Compound & Space group & Case & Method & Remark & Theoretical band gap [eV] & observed \\
\hline
Fe2CoAl & P4/mmm & - & revTPSS & - & 0.0 & - \\
rhombohedral CsBiF$_{6}$ (cesium hexafluorobismuthate) & R-3, rhombohedral & - & PBE0 & - & 5.7 & - \\
orthorhombic InB$_{2}$N$_{3}$ & Fmm2, orthorhombic & - & r²SCAN+rVV10 & - & 2.5 & - \\
β-silicon carbide & - & - & DFT (PBEsol) & - & 1.2 & band gap = 2.3 eV (β (cubic, 3C)) \\
orthorhombic TiSnSi$_{2}$O$_{8}$ & Pmmm, orthorhombic & - & HSEsol & - & 3.1 & - \\
rhombohedral CuFeC$_{2}$O$_{6}$ & R-3, rhombohedral & -2.25% biaxial strain in the (0001) plane & WC & doubtful: so small a gap may close between the k-points & 0.0 & - \\
Heusler MnRh$_{2}$Sn & Fm-3m, cubic & - & PW91 & - & 0.0 & - \\
tetragonal NbP (niobium phosphide) & I4$_{1}$md, tetragonal & +0.5% biaxial strain in the (100) plane & MS2 & - & 0.0 & unstrained NbP (I41md): band gap = 0 eV (a metal, no gap) \\
hexagonal Lu$_{2}$MoN$_{2}$O$_{2}$ & P-6m2, hexagonal & at 2.5 GPa & PBE+U & - & 0.0 & - \\
monoclinic SnCuO$_{2}$ & Pm, monoclinic & at 1.5 GPa & DFT (LDA) & - & 0.0 & - \\
trigonal ordered Ta$_{1.5}$Nb$_{1.5}$VN$_{4}$ & P3m1, trigonal & - & revTPSS & - & 0.0 & - \\
HfSSe & P2/m & +1% uniaxial strain along [001], other dimensions held & GW (G0W0@LDA) & - & 1.0 & - \\
HfSn2SiO8 & C2/m & - & SCAN & - & 3.1 & - \\
monoclinic MoNbTi$_{2}$O$_{8}$ & C2/m, monoclinic & - & r²SCAN+rVV10 & - & 0.0 & - \\
monoclinic TaMnPb$_{2}$Si$_{2}$ & C2/m, monoclinic & - & SCAN & - & 0.0 & - \\
rhombohedral Zr$_{3}$O & R-3c, rhombohedral & +0.5% uniaxial strain along [0001] & DFT (PBE) & - & 0.0 & - \\